## 2H-CuO2Sc, +2.4% biaxial (10-10) strain at constant perpendicular cell length
r²SCAN results
energy relative to the unstrained structure: 17.82 meV per atom
avg. in-plane stress (+ = tension): 8.838 GPa

## Ge2SiZr [#156]
WC results
remark: doubtful: it includes the strain energy of another functional's geometry
heat of formation: 0.19 eV/atom

## SnGe3Si2N8 [Imm2]
PBEsol results
unit-cell parameter a: 5.796 Å
b: 5.838 Å
c: 8.235 Å
D_calc: 6.017 g/cm^3
mean nearest-neighbour distance: 1.917 Å
minimum distance from Si to its nearest neighbors: 1.873 Å

## tetragonal perovskite lead(II) titanate
SevenNet-0 (machine-learned potential) results
average volume per atom: 14.3 Å³ per atom
experiment: volume = 12.66 Å³/atom (90 K, diffraction)

## AlB2-type titanium diboride
PBEsol results
lowest ω_opt(Γ) (< 0 if imaginary): 525.7 cm^-1

## FeMnNi6 [#123], uniaxial strain ε = +1% along [001]
PBE results
D(E) averaged from about 0.2 eV below to about 0.2 eV above E_F: 0.732 states/eV per atom
spin polarization near the Fermi level: -29.39 %
largest local spin magnetic moment μ_spin: 3.100 μB

## Ba2ZrTiO6 [Pmm2], started as Pm
MACE-MPA-0+D3(BJ) (machine-learned potential) results
ΔE (vs. Pmm2 phase): 0.00 meV per atom

## SSeSn [#156], keeping the GeSSe lattice
PBE+D3(BJ) results
Hill-averaged shear modulus G_H: 33.13 GPa
Hill Young's modulus E_H: 86.33 GPa
elastic modulus C12: 63.56 GPa
elastic modulus C13: 34.79 GPa
elastic modulus C33: 83.34 GPa

## hafnium(IV) oxide (HfO2) [#60]
SCAN results
average volume per atom: 11.9 Å³ per atom
experiment: HfO2 (P21/c): volume = 11.53 Å³/atom (diffraction)

## ordered Zr0.5Ti0.5WSi2 [#6], under biaxial strain of -0.75% in the (001) plane
PBE results
unit-cell parameter a: 4.888 Å
b: 3.952 Å
c: 6.257 Å
D_calc: 8.506 g/cm^3
mean nearest-neighbour distance: 2.514 Å
minimum distance from W to its nearest neighbors: 2.554 Å

## Ga2AlPSb2 [P3m1], +2.25% biaxial strain in the (0001) plane, other dimensions held
r²SCAN+rVV10 results
theoretical band gap: 0.00 eV

## W4S5Se3 [Cm], Cm order with 40% unlike pairs
LDA results
remark: doubtful: it includes the strain energy of another functional's geometry
total energy minus that of the Cm configuration in which 50% of pairs are unlike: 2.579 meV per atom

## O2SnZn [#99], under 1.5 GPa
r²SCAN+D3(BJ) results
D(E) averaged from about 0.4 eV below to about 0.4 eV above E_F: 0.144 states/eV per atom

## ordered Sn0.5Ge0.5S0.5Se0.5 [#26], uniaxial strain ε = +1.5% along [001]
PBE results
theoretical minimum direct band gap: 1.100 eV

## NaCl-type yttrium monoselenide, under 1.5 GPa
SCAN results
average volume per atom: 23.4 Å³ per atom
experiment: YSe (Fm-3m) at ambient pressure: volume = 23.76 Å³/atom (diffraction)

## N2VW [#166]
AM05 results
remark: doubtful
D(E) averaged from about 0.2 eV below to about 0.2 eV above E_F: 0.741 states/eV per atom
mean Fermi velocity ⟨v_F⟩: 4.671 10⁵ m/s

## magnesium diselenite (MgSe2O5) [#15]
SevenNet-l3i5 (machine-learned potential) results
average volume per atom: 14.1 Å³ per atom

## ordered Zr0.25Ti0.75Si [#11], uniaxial strain ε = +0.75% along [010]
PBEsol results
average volume per atom: 15.3 Å³ per atom

## lithium aluminum iodide (LiAlI4), atomically thin sheet
HSE06 results
IP: 6.68 eV

## Cd4PbS4Se [#119]
LDA results
average volume per atom: 26.1 Å³ per atom

## ordered SrZr0.5Hf0.5O3 [#123], under 4 GPa
HSE06@PBE results
theoretical minimum direct band gap: 5.697 eV

## Co3F6Mn4O6 [#217]
PBE+U results
net magnetic moment μ: 0.37 μB per atom

## B1 zirconium(III) nitride
PBEsol results
D(E) averaged from about 0.2 eV below to about 0.2 eV above E_F: 0.326 states/eV per atom
mean Fermi velocity ⟨v_F⟩: 10.37 10⁵ m/s
Hill-averaged shear modulus G_H: 161.9 GPa
Hill Young's modulus E_H: 404.9 GPa
elastic modulus C11: 589.5 GPa
elastic modulus C12: 110.1 GPa
experiment: shear modulus = 159 GPa (NaCl type), Young's modulus = 510 GPa (fcc), C11 = 471 GPa (rock salt), C12 = 88 GPa (295 K, neutron scattering)

## PtSn2Te6 [#164]
PBE+D3(BJ) results
D_calc: 7.929 g/cm^3
mean nearest-neighbour distance: 2.899 Å
unit-cell parameter a: 4.132 Å
c: 16.97 Å
average Te-site bond length (3 nearest neighbors): 2.902 Å

## O6PbSr2Zr [#25]
PBE results
remark: doubtful
hole effective mass (harmonic mean over directions): 1.422 m₀

## zinc pyroarsenate (Zn2As2O7) [#12]
PBE results
heat of formation: -1.23 eV/atom

## Cr3FeLi2O8 [#9]
r²SCAN results
largest local spin magnetic moment μ_spin: 4.100 μB

## CaSO4 [F-43m], -2% uniaxial strain along [111]
PBEsol+D3(BJ) results
theoretical minimum direct band gap: 5.452 eV

## Si5Sn [#156]
MACE-MPA-0 (machine-learned potential) results
remark: without LO-TO splitting
ω_max(Γ): 418 cm^-1

## HfO4Ta [#119], under 12 GPa
PBE results
theoretical band gap: 0.00 eV

## Fe2MnNi9 [#164], uniaxial strain ε = -1.5% along [11-20]
PET-OMat-S (machine-learned potential) results
average volume per atom: 11.0 Å³ per atom

## CuFeLi4O4 [#10]
r²SCAN+rVV10 results
D(E) averaged from about 0.2 eV below to about 0.2 eV above E_F: 0.322 states/eV per atom
spin polarization near the Fermi level: -30.74 %
largest local spin magnetic moment μ_spin: 2.541 μB